Computed values

formula; space group; case; functional; theoretical bandgap [eV]; measured
LuFeGe2; Cmcm; -4.5% biaxial strain in the (001) plane, other dimensions held; HSE; 0.00; -
tetragonal SrMg2Hg2; I4/mmm; +1.6% (100) biaxial strain; HSE; 0.00; -
InSc2CSn; P4/mmm; -; HSE; 0.00; -
rhombohedral NiCr2TiO6; R3; -; SCAN0; 5.21; -
tetragonal SrTiO3; -; -3% (001) biaxial strain; PBEsol0; 4.33; unstrained SrTiO3 (perovskite, I4/mcm): band gap 3.26 eV (single crystal, 3 K, optical absorption)
triclinic CH8N4O4S; P-1; -; HSEsol; 7.00; -
trigonal Hf6Al2O; P-3m1; -; PBEsol+SOC; 0.00; -
monoclinic SrCd2Br6; C2/m; -; HSE; 3.67; -